First-principles data

GGA-PBEsol gives cubic TbH₂ (remark: not the ground state) an atomic volume of 11.6 Å³/atom. When TbH2 (Fm-3m) is measured, the volume is 12.03 Å³/atom (diffraction). GGA-PBE gives Zn₅CdS₅Se in #156 ((101̄0) biaxial strain, ε = +1.6%) an atomic volume of 22.1 Å³/atom. GGA-PBEsol predicts that AlGaAsSb in #156 has an atomic volume of 25.7 Å³/atom. PET-OMat-S (machine-learned potential) gives Hg₈SeS₄Te₃ in #35 an atomic volume of 28.8 Å³/atom. MEAM (force field) gives CoFe₂ in #69 ((010) biaxial strain, ε = -1.5%) an atomic volume of 11.3 Å³/atom. PBE+D3(BJ) predicts that InB5N5P in P3m1 has an atomic volume of 10.4 Å³/atom. MACE-MPA-0 (machine-learned potential) predicts that TiZrSn₂O₆ in #25 (-3% uniaxial deformation along [010]) has an atomic volume of 15.0 Å³/atom. MACE-MPA-0 (machine-learned potential) gives Ta2O5 in Pbam (+2.4% biaxial strain in the (010) plane) an atomic volume of 18.1 Å³/atom. Measurements on unstrained Ta2O5 (Pmmm) find a volume of 12.73 Å³/atom (diffraction). MACE-MPA-0+D3(BJ) (machine-learned potential) predicts that ZrHfPb₂O₆ in #123 has an atomic volume of 14.4 Å³/atom. MEAM (force field) predicts that TiN (-0.75% uniaxial deformation along [111]) has an atomic volume of 9.5 Å³/atom. In the lab, unstrained TiN (Fm-3m) shows a volume of 9.51 Å³/atom (diffraction). MACE-MPA-0 (machine-learned potential) gives ReCsS₄ in #141 an atomic volume of 34.5 Å³/atom. GGA-PBE gives BaPbOS in R3m (+2% uniaxial strain along [0001]) an atomic volume of 25.3 Å³/atom. GGA-PBE predicts that LiCsH₄SO₅ in #8 has an atomic volume of 13.3 Å³/atom. Experimentally, it has a volume of 12.84 Å³/atom (diffraction). r²SCAN predicts that Ni₄PtPd₂Fe in #99 (+1.5% uniaxial deformation along [001]) has an atomic volume of 12.6 Å³/atom. SevenNet-l3i5 (machine-learned potential) predicts that WV₃O₈ in #10 (remark: doubtful: it relaxed to a cell whose proportions differ from the given one's by over 8%) has an atomic volume of 11.0 Å³/atom. GGA-PBE predicts that AgW₆ in #69 ((100) biaxial strain, ε = +0.8%) has an atomic volume of 16.6 Å³/atom. SevenNet-0 (machine-learned potential) gives AlIn₂P₃ in #156 an atomic volume of 24.4 Å³/atom. GGA-PBEsol predicts that TbIn2Ga in Fm-3m has an atomic volume of 23.6 Å³/atom. r²SCAN predicts that dhcp Al in P63/mmc (started as P63/mmc) has an atomic volume of 15.9 Å³/atom. In the lab, Al (Fm-3m) shows a volume of 16.41 Å³/atom (diffraction). GGA-PBEsol gives TiHfSi₂ in #11 an atomic volume of 15.7 Å³/atom. PET-OMat-S (machine-learned potential) gives MgLa2TiO6 in P21/c an atomic volume of 12.5 Å³/atom. Experimentally, it has a volume of 12.10 Å³/atom (diffraction). vdW-DF gives LuNaO2 in R-3m (at 1.5 GPa) an atomic volume of 16.8 Å³/atom. GGA-PBE predicts that IrCuAl6 in P-6m2 has an atomic volume of 15.6 Å³/atom. rSCAN gives SnMgCSe in #160 (-1.6% uniaxial deformation along [112̄0]) an atomic volume of 21.6 Å³/atom. GGA-PBEsol predicts that rutile HfO2 in P42/mnm (+0.8% biaxial strain in the (001) plane) has an atomic volume of 12.5 Å³/atom. In experiments on unstrained HfO2 (P21/c), the volume is 11.53 Å³/atom (diffraction). GGA-PBEsol gives Ca2SbTaO6 in I4/m an atomic volume of 13.7 Å³/atom. MACE-MPA-0 (machine-learned potential) predicts that WTiN₂ in #166 (pressure: 3 GPa) has an atomic volume of 9.8 Å³/atom. r²SCAN gives CoFe₇ in #187 (pressure: 4 GPa) an atomic volume of 9.7 Å³/atom. SevenNet-l3i5 (machine-learned potential) gives Sn₃Sr in #221 an atomic volume of 28.8 Å³/atom. GGA-PBE predicts that AlSb in Pmmn (-0.8% biaxial strain in the (100) plane) has an atomic volume of 23.6 Å³/atom. In experiments on unstrained AlSb (F-43m), the volume is 28.86 Å³/atom (diffraction). rigid-ion Morse (force field) predicts that spinel Ni₂GeO₄ ((001) biaxial strain, ε = -0.75%) has an atomic volume of 10.1 Å³/atom. PET-MAD-S 1.6 (machine-learned potential) predicts that InAgLa₂Sb₄ in #115 has an atomic volume of 28.1 Å³/atom.